First-principles data

layered monoclinic GeS2 by PBE (remark: it relaxed far from the starting structure) -> a-axis lattice constant 6.883 Å, b-axis lattice constant 16.605 Å, c 13.477 Å, angle between the a and c axes 92.44 degrees [experiment: a = 6.695, b = 16.037, c = 11.423 Å (monoclinic layered, single crystal, 300 K, single-crystal X-ray diffraction, on the paper's own axes)]
CuB2O4 in I-42d by B3LYP -> electronic part of the relative permittivity (ε_el) 3.24
Cs2CO3 in P21/c by r²SCAN+D4 -> a-axis lattice constant 6.085 Å, b-axis lattice constant 10.094 Å, c 8.224 Å, angle between the a and c axes 97.38 degrees
brucite Mg(OH)2 in P-3m1 by revPBE+D3 -> electronic part of the relative permittivity (ε_el) 2.64 [experiment: electronic permittivity = 2.5 (brucite, single crystal, along c, square of measured refractive index)]